First-principles data

alpha-cristobalite silicon dioxide by non-SCC DFTB (tight binding) => energy relative to the Cmce phase -17.23 meV/atom
yttrium nickel manganite (Y<sub>2</sub>NiMnO<sub>6</sub>) (P-6m2, No. 187) by LDA => net magnetization 0.37 Bohr magnetons per atom; vs experiment: Y2NiMnO6 (P21/c): saturation moment per atom 0.485 μB (polycrystal, magnetisation at 5 K and 5 T)
Ni<sub>2</sub>GaSb (Pmn2<sub>1</sub>, No. 31), +3.6% biaxial strain in the (001) plane by PBE => density of states within about 0.2 eV of the Fermi energy 0.343 states/eV per atom, strain energy per atom 12.93 meV/atom, average in-plane stress (tensile positive) 2.537 GPa
Cu<sub>2</sub>NF (P-4m2, No. 115), at 10 GPa by revPBE+D3 => computed band gap E<sub>g</sub> 0.00 eV
CdZnCl<sub>2</sub>Br<sub>2</sub> (Cm, No. 8), +1% biaxial strain in the (100) plane by PBE+D3(BJ) => computed minimum direct band gap 3.239 eV
CdHgSTe (P3m1, No. 156), -1% biaxial strain in the (0001) plane by PW91 => volume per atom 31.1 Å^3/atom
InGa<sub>2</sub>N<sub>3</sub> (Imm2, No. 44) by r2SCAN => min. optical phonon freq. at Γ (imag. as negative) 129.4 cm^-1
Sn<sub>5</sub>Se<sub>2</sub>Te<sub>3</sub> (R-3m, No. 166), -2.4% uniaxial strain along [0001] by PBEsol => volume per atom 28.8 Å^3/atom